trigonal GeSi$_{3}$C$_{3}$Sn (space group P3m1) was studied in DFT-LDA, where its density of states within about 0.4 eV of the Fermi level equals 0.137 states/eV per atom.
The (100) face of orthorhombic ordered Ga$_{0.5}$Al$_{0.5}$P (space group Pmn2$_{1}$) (film 5.8 angstroms in thickness) was studied in DFT (PBE) (remark: doubtful: it includes the strain energy of another functional's geometry), where its surface energy equals 0.81 J/m2.
The (100) surface of Mg2SnSiN4 (space group I-4) (11.8 Å film) was studied in DFT (PBEsol), where its surface energy equals 2.89 J/m2.
Within DFT (PBE), rhombohedral Zn$_{3}$NiTiSiO$_{8}$ (space group R3m) (remark: doubtful: it includes the strain energy of another functional's geometry) is found to have an energy of mixing from Ni4TiSiO8 and Zn4TiSiO8 in the F-43m structure of 0.154 meV/atom.
A free-standing 2D crystal of trigonal HfSSe (space group P3m1) (3-layer stack) was studied in r2SCAN meta-GGA (remark: doubtful), where its ionization potential equals 5.93 eV.
ottemannite Sn2S3 (space group Pnma) was studied in DFT (PBEsol), where its lattice constant a equals 8.774 Å, its lattice constant b equals 3.779 Å and its lattice constant c equals 13.80 Å. As measured, it has a = 8.878, b = 3.751, c = 14.02 Å (diffraction, on the paper's own axes).
Within HSE06@PBE, trigonal ZrSnS$_{2}$Se$_{2}$ (space group P3m1) is found to have a computed widest gap near the Fermi level of 1.254 eV and a computed gap between filled and empty levels of 1.254 eV.
Within SevenNet-0+D3(BJ) (machine-learned potential), monoclinic ordered H$_{2}$Mg$_{0.5}$Cd$_{0.5}$O$_{2}$ (space group C2/m) is found to have a shear modulus (Hill average) of 24.88 GPa, a Young's modulus (Hill average) of 64.73 GPa, a highest zone-centre vibration of the computed cell of 3772 cm⁻¹, an energy of mixing from H2CdO2 and H2MgO2 in the P-3m1 structure of 8.185 meV/atom and a Poisson's ratio (Hill average) of 0.301.
Within DFT (PBE), P substituting for C (next to 6 W) in W2MoC3 (space group P-6m2) (1 in 12) is found to have a substitution energy of 0.99 eV.
The (001) face of rutile VO$_{2}$ (space group P4$_{2}$/mnm) (film 7.1 angstroms in thickness) was studied in RPBE (remark: doubtful: it includes the strain energy of another functional's geometry), where its surface energy equals 1.01 J/m2.
Within DFT (PBEsol), trigonal CoNiAl (space group P3m1) is found to have a lattice constant a of 2.600 Å, a lattice constant c of 5.845 Å, a density of 7.018 g/cm³, a mean distance to the nearest neighbour of 2.459 Å and a shortest distance between two atoms of 2.458 Å.
Ge2Si (space group Pmn21) was studied in SCAN (remark: doubtful: it includes the strain energy of another functional's geometry), where its formation energy equals 0.03 eV/atom.
Within MACE-MPA-0 (machine-learned potential), rhombohedral ordered InP$_{0.5}$Sb$_{0.5}$ (space group R3m) is found to have a lowest optical phonon at the zone centre (negative if imaginary) of 42.99 cm⁻¹.
Within SCAN, a C substitutional on N (next to 2 Hf and 4 Ti) in orthorhombic ordered Hf$_{0.5}$Ti$_{1.5}$N (space group Pmn2$_{1}$) (25% C substitution) is found to have a density of states within about 0.4 eV of the Fermi level of 0.505 states/eV per atom.
Within DFT (PBE), a neutral Nb vacancy (site 1 of 2) in monoclinic ordered Ta$_{0.5}$Nb$_{0.5}$N (space group Cm) (periodic cell with 24 atoms) is found to have a density of states within about 0.4 eV of the Fermi level of 0.224 states/eV per atom.
Within PET-OMat-S (machine-learned potential), Nb2GeS (space group Imm2) is found to have a volume of 16.9 Å³/atom.